Calculated properties

formula	space group	system	experimental value	method	result
LuIn₆P₇S₂₈	I4̄, No. 82	-	-	r2SCAN+rVV10, for one domain at 0 K	magnitude of the longitudinal piezoelectric coefficient d_33 along c 0.0 pC/N
PdHfS4	P-3m1	-	-	r2SCAN+rVV10	formation enthalpy -1.0 eV per atom
corundum-type titanium sesquioxide	R3̄c, No. 167	-	bulk modulus 207.6 GPa (adiabatic)	r2SCAN+rVV10, Reuss's bound at 300 K	bulk modulus in the Reuss approximation at T = 300 K from the r2SCAN meta-GGA 230 GPa
CaMgIn	P-62m	-	-	DFT-PBEsol	average volume per atom 26 Å3/atom
B₄COCl₆	R3m, No. 160	-	-	HSE06+D3	formation enthalpy -0.8 eV per atom
chalcopyrite ZnSiAs2	I-42d	-	-	DFT-r2SCAN	average volume per atom 21 Å3/atom
LiGe₂N₃	Cmc2₁, No. 36	-	-	a calculation of effective masses (r2SCAN on HSE06's structure, without spin-orbit coupling)	r2SCAN-calculated average m_h* 2.28 m_e; electron effective mass for density of states calculations 0.32 m_e; lightest principal electron mass 0.27 m_e; electron effective mass in the heaviest direction 0.36 m_e; interband spacing to the next-higher band at the electron band edge 1.96 eV; density of states effective mass of holes m_dh 4.23 m_e
NaNdS₂	R3̄m, No. 166	-	-	DFT-r2SCAN	ρ 3.93 g/cm^3; energy relative to the most stable decomposition products -88 meV per atom
CuZr₃Te₆	P2₁/m, No. 11	-	-	DFT-PBEsol	current spin polarization P (majority minus minority) 0.0 %
K₂LiNbO₄	Pca2₁, No. 29	-	-	DFT-r2SCAN	calculated bandgap energy 5.1 eV
LiPt₂Bi₃	R3m, No. 160	-	-	DFT-r2SCAN	average volume per atom 24 Å3/atom
Li₂CdSe₂	R3m, No. 160	-	-	DFT-r2SCAN	average volume per atom 23 Å3/atom
SrHg₂BeS₄	I4̄2m, No. 121	-	-	DFT-r2SCAN	calculated bandgap energy 0.2 eV
MnIrGa	I4̄m2, No. 119	-	-	DFT-r2SCAN	ρ 10.35 g/cm^3; energy relative to the most stable decomposition products 116 meV per atom; cohesive energy per atom 4.75 eV per atom; N(E_F) 0.28 per eV per atom
In₂Sn₃I₂	P4̄m2, No. 115	-	-	r2SCAN+rVV10	net magnetization 0.0 μ_B/atom
Hf₂Ni₃Ge₄	Cmce, No. 64	-	-	DFT-r2SCAN	ρ 10.51 g/cm^3; energy relative to the most stable decomposition products 81 meV per atom; cohesive energy per atom 5.20 eV per atom; N(E_F) 0.42 per eV per atom
ordered BaCd₀.₅Zn₀.₅	Fm3̄m, No. 225	-	-	isotropic Eliashberg theory in PBEsol	superconducting critical temperature T_c from the isotropic Eliashberg equations 0.6 K
TlSn2I5	I4/mcm	-	-	DFT-HSE06	calculated smallest direct band-gap energy E_g,dir 2.05 eV
TmPtOS₂Cl	P3̄m1, No. 164	-	-	vdW-DF-cx	formation enthalpy -1.9 eV per atom
CsAsTeO₆	P312, No. 149	-	-	Boltzmann equation in r2SCAN	ratio of coherence conductivity κ_c to total lattice thermal conductivity κ_L at 300 K (BTE with the r2SCAN functional) 2 %; average κ_L (r2SCAN, 300 K) 6.28 W/m·K; κ_L,max/κ_L,min at 300 K (r2SCAN, BTE) 7.20; lattice contribution to the thermal conductivity along the least conducting axis at 300 K, calculated by solving the BTE with the r²SCAN functional 1.22 W/m·K; average phonon linewidth-to-frequency ratio at 300 K from the Boltzmann transport equation with r2SCAN 1.1 %
La2O2Se	I4/mmm	-	La2O2Se (P-3m1): volume 20.44 Å³/atom (diffraction)	DFT-r2SCAN	average volume per atom 21 Å3/atom
LiClF₂	R3̄m, No. 166	-	-	DD-r2SCANH	minimum direct energy gap less the fundamental gap with the dielectric-dependent hybrid DD-r²SCANH 0.06 eV
ordered Rb₀.₅Li₀.₅CuI₂	I222, No. 23	-	-	r2SCAN+rVV10	ρ 4.33 g/cm^3; energy relative to the most stable decomposition products 71 meV per atom; cohesive energy per atom 2.87 eV per atom
In7GeIrO7	R3m	-	-	DFT-r2SCAN	net magnetization 0.0 μ_B/atom
Zr₂TiTe	I4̄, No. 82	-	-	r2SCAN, from the Fermi surface	mean plasma energy ħω_p 1.44 eV
Mo₂SbS₂	P2₁/m, No. 11	-	volume 18.68 Å³/atom (diffraction)	r2SCAN+rVV10	average volume per atom 19 Å3/atom
LuNiSi₃	Cmmm, No. 65	-	-	DFT-r2SCAN	ρ 6.76 g/cm^3; energy relative to the most stable decomposition products -21 meV per atom; cohesive energy per atom 5.27 eV per atom; N(E_F) 0.23 per eV per atom
ReOsB₄	P6̄m2, No. 187	-	-	time-dependent LDA	main EELS peak energy (TDDFT) 28.1 eV
CaMgPd	P4/nmm, No. 129	-	-	DFT-PBEsol	net magnetization 0.0 μ_B/atom
BiAsO₃	P4₁, No. 76	temperature: 300	-	Boltzmann equation in PET-MAD, on a structure that the potential relaxed and DFT didn't	average κ_L at 300 K (MLIP, BTE) 1.32 W/m·K; lattice thermal conductivity along the most conductive direction at 300 K from the Boltzmann transport equation with a machine-learned potential 1.33 W/m·K; lattice thermal conductivity along the least conductive direction at 300 K (BTE, machine-learned potential) 1.32 W/m·K; anisotropy factor κ_lat(max)/κ_lat(min) at T = 300 K from the BTE with MLIP force constants 1.00; mean phonon thermal conductivity κ_ph at 300 K for isotopically pure material (Boltzmann transport, machine-learned force field) 1.32 W/m·K; mean frequency-normalised phonon linewidth at 300 K from MLIP-based Boltzmann transport 4.7 %
Ca₄Rh₃H₁₂	Im3̄m, No. 229	-	-	DFT-r2SCAN	formation enthalpy -0.7 eV per atom
ordered Rb₀.₅Li₀.₅Br	Cmc2₁, No. 36	-	-	DFT-HSE06	calculated smallest direct band-gap energy E_g,dir 5.57 eV